First-principles data

| formula | symmetry | system | lab value | method | remark | result |
|---|---|---|---|---|---|---|
| AlGa₂As₃ | No. 156 | - | - | PET-OMAD-S (machine-learned potential) | - | formation enthalpy -0.3 eV/atom |
| xenotime YPO4 | I41/amd | +2.25% shear strain between [100] and [001] | unstrained YPO4 (I41/amd): highest zone-centre phonon = 1058 cm⁻¹ (Raman) | r2SCAN | without LO-TO splitting | highest optical phonon frequency at Γ 1058 cm⁻¹ |
| AlTiP₂ | No. 115 | - | - | PBE | - | total magnetic moment per atom 0.2 μ_B/atom |
| 1T-MnTe₂ | No. 164 | - | MnTe2 (pyrite, Pa-3): ordered moment = 5 μB (for Mn) | HSE06 | - | largest local spin magnetic moment μ_spin 3.891 μB |
| Al₆NiCoRu | No. 156 | - | - | PBE | - | DOS near E_F (about ±0.2 eV) 0.530 states/eV per atom |
| Sn₂CoMnO₆ | No. 146 | (0001)-plane biaxial strain: -3.6%, cell clamped out of plane | - | rigid-ion Morse (force field) | - | energy difference ΔE with respect to the unstrained lattice 35.97 meV atom⁻¹; direction-averaged in-plane stress σ_ip (positive for tension) -14.99 GPa |
| Al₂PSb | No. 156 | - | - | PBE+D4 | - | V/N 24 Å^3/atom |
| Mg₃SiGe₂N₆ | No. 12 | - | - | LDA | - | formation enthalpy -0.9 eV/atom |
| Pt₃S₂Se₄ | No. 8 | uniaxial [001] strain of +2%, laterally clamped | - | LDA | - | energy difference ΔE with respect to the unstrained lattice 2.494 meV atom⁻¹; uniaxial stress (+ tensile, − compressive) 2.430 GPa |
| Ge₈S₂Se₅Te | No. 6 | under uniaxial strain of -2% in the [100] direction | - | rev-vdW-DF2 | - | hole conductivity effective mass (directional harmonic mean) 0.493 m_e; energy difference ΔE with respect to the unstrained lattice 0.646 meV atom⁻¹; uniaxial stress (+ tensile, − compressive) -0.396 GPa |
| WHfO₅ | No. 5 | (100)-plane biaxial strain: +3.6%, cell clamped out of plane | - | r2SCAN | doubtful | hole conductivity effective mass (directional harmonic mean) 3.020 m_e |
| AlNbO4 | Imm2 | +1% biaxial strain in the (001) plane | - | PBE | doubtful | m_e* 1.56 m_e |